Simulation summary

PtSb2 (space group Fm-3m) / DFT-HSE06 (remark: without LO-TO splitting) / maximum zone-center phonon frequency (no LO-TO splitting): 130 cm⁻¹; vs experiment: PtSb2 (Pa-3): highest zone-centre phonon 202 cm⁻¹ (single crystal, 295 K, far-infrared reflectivity)
HfNi2Si2 (space group I4/mmm) / revTPSS / DOS within ~0.2 eV of EF: 0.519 states/eV per atom
Cs2RbP (space group Fm-3m) / DFT-PBEsol (remark: doubtful) / static relative permittivity: 26.8
WZrS4 (space group Cm) / optB86b-vdW / cell volume per atom: 19.6 Å3/atom
zinc blende MgTe / DFT-r2SCAN / average ε∞: 4.957 / n∞ (orientational average): 2.226 / double refraction (ne − no): 0.000
HgLiCsF6 (space group P312) / DFT-HSE06 / calculated VBM–CBM gap: 0.00 eV
Sn5Ge4Pb3 (space group Cm) / DFT-r2SCAN (remark: without LO-TO splitting) / maximum zone-center phonon frequency (no LO-TO splitting): 225 cm⁻¹
Ga3In3Y2N8 (space group P3m1) / DFT-PBEsol (remark: doubtful) / average ε∞: 7.766 / n∞ (orientational average): 2.787
hexagonal HgO, +0.8% uniaxial strain along [0001] / B3PW91 / calculated VBM–CBM gap: 3.02 eV; vs experiment: unstrained HgO (Pnma): band gap 2.2 eV
AlP (space group P4_2/mnm), +1% biaxial strain in the (100) plane / DFT-r2SCAN / cell volume per atom: 21.6 Å3/atom
Bi2Ca2Sr (space group P-3m1) / PET-OMat-S+D3(BJ) (machine-learned potential) / bulk elastic modulus: 29 GPa
PtK2Cl4 (space group P4/mmm) / DFT-r2SCAN / C33: 25.97 GPa / C44: 8.24 GPa / Poisson's ratio (Voigt–Reuss–Hill average): 0.255 / polycrystalline longitudinal sound velocity: 2.865 km s⁻¹ / speed of sound (shear waves, polycrystal): 1.643 km s⁻¹ / θD from elastic constants: 176.8 K
GaSnRbF6 (space group P1) / DFT-r2SCAN (remark: doubtful; without LO-TO splitting) / maximum zone-center phonon frequency (no LO-TO splitting): 571 cm⁻¹
AlInZr2C (space group P4/mmm) / DFT-HSE06 (remark: doubtful: it includes the strain energy of another functional's geometry) / heat of formation: -0.42 eV atom⁻¹
SnS2 (space group Ibam) / r2SCAN+D3(BJ) / theoretical density: 3.489 g/cc / mean nearest-neighbor separation: 2.416 Å / lattice parameter along the a axis: 6.256 Å / lattice constant b: 8.638 Å / c: 6.442 Å / average nearest-neighbor distance at the 4-coordinate Sn site: 2.416 Å; vs experiment: SnS2 (hexagonal, P-3m1): density 4.5 g/cm³
CdMgTe2 (space group R3m) / DFT-HSE06 / calculated VBM–CBM gap: 2.15 eV